Simulation summary

| Formula | Symmetry | observed | Functional | Result |
|---|---|---|---|---|
| wurtzite BeO | P6₃mc, No. 186 | volume 6.90 Å³/atom (diffraction) | RPBE | mean atomic volume 7.2 Å³/atom |
| LaCuOTe | P4/nmm | - | PBE0 | formation enthalpy -2.11 eV/atom |